## Cu<sub>3</sub>Nb (space group I4/mmm)
SOGGA results
calculated band gap: 0.00 eV

## Mg<sub>3</sub>Au<sub>4</sub>Mn (space group I4/mmm)
LDA results
calculated band gap: 0.00 eV

## PdLaMg (space group P-62m)
optPBE-vdW results
density of states within about 0.2 eV of the Fermi level: 0.763 states/eV per atom

## chalcopyrite zinc tin phosphide, under biaxial strain of +2% in the (001) plane
HSE results
onset of strong absorption (10 per μm): 2.611 eV
reflectance at 589 nm: 29.96 %
refractive index at 589 nm: 3.410
extinction coefficient at 589 nm: 0.160
refractive index at 193 nm: 1.865
extinction coefficient at 193 nm: 2.689

## Ga<sub>2</sub>Ca<sub>3</sub>O<sub>6</sub> (space group I4/mmm), +2% [100] uniaxial strain
PBEsol+D3 results
calculated smallest direct gap: 2.336 eV

## Cl (chlorine) (space group Cmce)
QSGW results
calculated band gap: 6.47 eV

## Cr<sub>2</sub>MoWC<sub>2</sub> (space group Pm)
RPA@r2SCAN results
formation energy: -0.10 eV/atom

## LiCrO<sub>2</sub> (lithium chromium oxide) (space group C2/m), under biaxial strain of -1.5% in the (001) plane
GGA-PBEsol results
largest spin moment on one atom: 2.564 μB
energy relative to the unstrained cell: 4.439 meV/atom
mean in-plane stress, positive in tension: -5.198 GPa
experiment: unstrained LiCrO2 (R-3m): ordered moment 2.68 μB (for Cr, give or take 0.13)

## NiLaO<sub>2</sub> (space group P4/mmm), +2.4% [001] uniaxial strain
r²SCAN results
volume: 13.3 Å³/atom

## Al<sub>3</sub>YB<sub>2</sub>N<sub>6</sub> (space group P3m1), at 10 GPa
PET-OMat-S (machine-learned potential) results
volume: 9.7 Å³/atom

## TiMo3Se6Te2 (space group Imm2)
r2SCAN+rVV10 results
density of states within about 0.4 eV of the Fermi level: 0.451 states/eV per atom

## NpOSe (space group P4/nmm), +2.4% [100] uniaxial strain, lateral dimensions fixed
TASK results
remark: doubtful
density of states within about 0.2 eV of the Fermi level: 0.881 states/eV per atom
spin polarisation near the Fermi level: 98.60 %

## B<sub>3</sub>Al<sub>3</sub>As<sub>2</sub>Sb<sub>4</sub> (space group P3m1)
PET-OMAD-S (machine-learned potential) results
lowest optical phonon at the zone centre (negative if imaginary): 34.28 cm⁻¹

## MgO (magnesium oxide) (space group R3m)
r²SCAN results
volume: 11.8 Å³/atom
experiment: MgO (Fm-3m): volume 9.34 Å³/atom (296 K, diffraction)

## Pt<sub>2</sub>Zr<sub>3</sub>Si<sub>4</sub> (space group C2/m)
r²SCAN results
reflectance at 589 nm: 52.83 %
refractive index at 589 nm: 3.436
extinction coefficient at 589 nm: 3.076
refractive index at 193 nm: 1.978
extinction coefficient at 193 nm: 2.244

## CuAlS2 (space group R3m)
r²SCAN results
volume: 16.5 Å³/atom
experiment: CuAlS2 (I-42d): volume 18.38 Å³/atom (diffraction)

## PdPt2Si4 (space group R-3m), -0.8% biaxial strain in the (0001) plane
GGA-PBEsol results
calculated band gap: 0.00 eV

## GaBSb<sub>2</sub> (space group P-4m2)
r²SCAN results
formation energy: 0.20 eV/atom

## MgMoTiC (space group P6<sub>3</sub>mc)
GGA-PBEsol results
lowest optical phonon at the zone centre (negative if imaginary): 57.16 cm⁻¹

## NiPt (space group R-3m)
MS2 results
density of states within about 0.2 eV of the Fermi level: 0.407 states/eV per atom
mean Fermi velocity: 7.126 10⁵ m/s
spin polarisation near the Fermi level: -5.49 %
largest spin moment on one atom: 1.098 μB
experiment: Ni0.5Pt0.5 (alloy, Fm-3m): ordered moment 0.28 μB (for Ni, magnetic diffuse neutron scattering)

## YLiPo<sub>2</sub> (space group R-3m)
HSE results
calculated band gap: 1.22 eV

## Zr2MoGe2Si4 (space group C2), at 6 GPa
GGA-PBEsol results
reflectance at 589 nm: 49.30 %
extinction coefficient at 589 nm: 2.285
refractive index at 193 nm: 1.641
extinction coefficient at 193 nm: 3.320

## Zr3TiSb2As2 (space group P-6m2)
HSE results
remark: doubtful: it includes the strain energy of another functional's geometry
formation energy: -1.08 eV/atom

## Hg<sub>4</sub>Ba<sub>3</sub>Ge<sub>2</sub> (space group C2/m)
r²SCAN results
density: 8.057 g/cm³
mean distance to the nearest neighbour: 3.034 Å
lattice constant a: 12.41 Å
lattice constant b: 4.835 Å
lattice constant c: 9.698 Å
β of the conventional cell: 105.7 °